First-principles data

Compound, Space group, Case, Theory, Remark, Cell volume per atom [Å^3/atom], expt.
tetragonal Cs3CoBr5, I4/mcm, -, DFT (PBEsol), -, 38, volume 37.39 Å³/atom (diffraction)
orthorhombic Ba2SrHf3O9, Cmmm, under 5 GPa pressure, DFT (PBEsol), -, 14, -
trigonal ZnHgSSe, P3m1, under 1.5 GPa pressure, DFT (r2SCAN), -, 24, -
rhombohedral InGaSeTe, R3m, (0001) in-plane biaxial strain of -1.5%, DFT (LDA), -, 28, -
SnGe7, P3m1, -, RPBE, -, 26, -
trigonal TiMo4Cr3N8, P3m1, -, DFT (r2SCAN), -, 9, -
trigonal GaAlAsSb, P3m1, -, DFT (PBEsol), -, 26, -
Sn5Ge3O8, Cm, -, rVV10, -, 17, -
In2Sc3Al3N8, Cm, -, DFT (PBE), -, 13, -
Ti2S3Se, P3m1, -, rev-vdW-DF2, -, 19, -
monoclinic TiMoN2O2, C2/m, (010) in-plane biaxial strain of -0.5%, PET-OMat-S (machine-learned potential), -, 13, -
L10 NiFe, P4/mmm, -, DFT (PBEsol), -, 11, volume 11.49 Å³/atom (diffraction)
CSi5, P3m1, -, SevenNet-l3i5 (machine-learned potential), -, 17, -
monoclinic Hf2Sn2S7Se, Cm, uniaxial strain ∥ [001]: +3%, SevenNet-l3i5 (machine-learned potential), -, 25, -
tetragonal Na2MnGeS4, I-42m, (110) in-plane biaxial strain of -3.6%, MACE-MPA-0 (machine-learned potential), -, 20, -
monoclinic HfTiO4, C2/m, (001) in-plane biaxial strain of +1.6%, PET-OMAD-S (machine-learned potential), -, 13, -
hexagonal Zr4AlPb, P-6m2, -, PET-OMAD-S (machine-learned potential), -, 21, -
Al4NP2Sb, P-4m2, -, DFT (PBE), -, 19, -
cubic Sn3SiGe4, P-43m, -, GFN1-xTB (tight binding), -, 27, -
tetragonal Sr3Hg2, P4/mbm, -, PET-OMAD-S (machine-learned potential), -, 35, -
tetragonal Ba2ZrTiO6, P4mm, -, DFT (PBE), -, 14, -
α-Pt2Si, -, (110) in-plane biaxial strain of +2.4%, PET-MAD-S 1.6 (machine-learned potential), doubtful, 16, unstrained Pt2Si (I4/mmm): volume 15.49 Å³/atom (diffraction)
orthorhombic Ni3Cu3Sn2, Pmm2, -, DFT (LDA), -, 13, -
tetragonal ScMnBC, P4mm, -, DFT (PBEsol), -, 11, -